Calculated properties

trigonal Co3Ag2Cu3 (P3m1, trigonal) / PBEsol / magnetic moment per atom: 0.62 μ_B/atom
trigonal HfCrSi2C4 (P3m1, trigonal) / WC / magnetic moment per atom: 0.23 μ_B/atom
tetragonal LaCoAs (I41md, tetragonal) / HISS / magnetic moment per atom: 0.33 μ_B/atom
Tl2VF6 (Fm-3m) / PBEsol+SOC / magnetic moment per atom: 0.11 μ_B/atom
rhombohedral Fe2Ni2Tl (R-3m, rhombohedral) / PBEsol+SOC / magnetic moment per atom: 1.27 μ_B/atom
ZrCo2P2 (I4/mmm) / r2SCAN / magnetic moment per atom: 0.26 μ_B/atom
1T-CrTe2 (P-3m1) / LDA / magnetic moment per atom: 0.78 μ_B/atom; vs measured: saturation moment per atom = 0.7 μB (magnetisation)
orthorhombic Fe2GaB2 (Cmmm, orthorhombic) / PBEsol / magnetic moment per atom: 0.49 μ_B/atom
Co4Ni (Immm), +2.4% biaxial strain in the (100) plane / LDA / magnetic moment per atom: 1.41 μ_B/atom
rhombohedral VPbO2 (R-3m, rhombohedral), +2% strain applied along the [1-100] axis / HSE06 / magnetic moment per atom: 0.49 μ_B/atom
VPd2Pt (P4/mmm), -0.8% biaxial strain in the (100) plane / HSE06 / magnetic moment per atom: 0.36 μ_B/atom
TaPd2Ni (P4/mmm), -3.6% biaxial strain in the (001) plane, other dimensions held / WC / magnetic moment per atom: 0.00 μ_B/atom
tetragonal Mn2FeZn (P4/mmm, tetragonal) / r2SCAN (remark: doubtful: it relaxed to a cell whose proportions differ from the given one's by over 8%) / magnetic moment per atom: 2.48 μ_B/atom
CoWF6 (R-3) / HSE06 / magnetic moment per atom: 0.12 μ_B/atom
orthorhombic Sc3Zr2TiCo6 (Cmmm, orthorhombic), biaxially strained by +2.4% in the (001) plane / LDA / magnetic moment per atom: 0.14 μ_B/atom
tetragonal MgY2Cu (P4mm, tetragonal), in the MgY2Ag lattice / AM05 / magnetic moment per atom: 0.01 μ_B/atom
trigonal CrGa2S4 (P-3m1, trigonal) / r2SCAN+rVV10+SOC / magnetic moment per atom: 0.55 μ_B/atom
InGeCrF6 (P3), -1.5% uniaxial strain along [11-20] / TPSSh / magnetic moment per atom: 0.33 μ_B/atom
rhombohedral CuAlF6 (R-3, rhombohedral) / PBEsol+D3(BJ) / magnetic moment per atom: 0.25 μ_B/atom
Ni9FeSn2 (Immm) / LDA / magnetic moment per atom: 0.40 μ_B/atom
tetragonal Cs2KMoBr4F2 (I4/mmm, tetragonal) / HSEsol / magnetic moment per atom: 0.30 μ_B/atom
monoclinic MoSTe (C2/m, monoclinic), in the HfSTe lattice / rev-vdW-DF2 / magnetic moment per atom: 0.00 μ_B/atom
Fr2MoAgCl6 (Fm-3m), on the lattice of Fr2MoAgBr6 / HSE06 / magnetic moment per atom: 0.30 μ_B/atom
TaCo3 (Pmmn) / PBEsol / magnetic moment per atom: 0.39 μ_B/atom